Calculated properties

| crystal | space group | case | expt. | functional | volume [Å³ per atom] |
|---|---|---|---|---|---|
| magnesium germanium nitride | R-3m | under biaxial strain of -2% in the (10-10) plane | - | PET-OMat-S+D3(BJ) (machine-learned potential) | 9.1 |
| zinc monoselenide | P4_2/mnm | - | ZnSe (F-43m): volume = 22.55 Å³/atom (diffraction) | r²SCAN | 23.9 |
| potassium hexafluoroaurate(V) | R-3 | - | KAuF6 (R-3m): volume = 14.83 Å³/atom (diffraction) | SevenNet-0+D3(BJ) (machine-learned potential) | 15.6 |
| AgAuSn | R-3m | - | - | PET-OMAD-S (machine-learned potential) | 21.0 |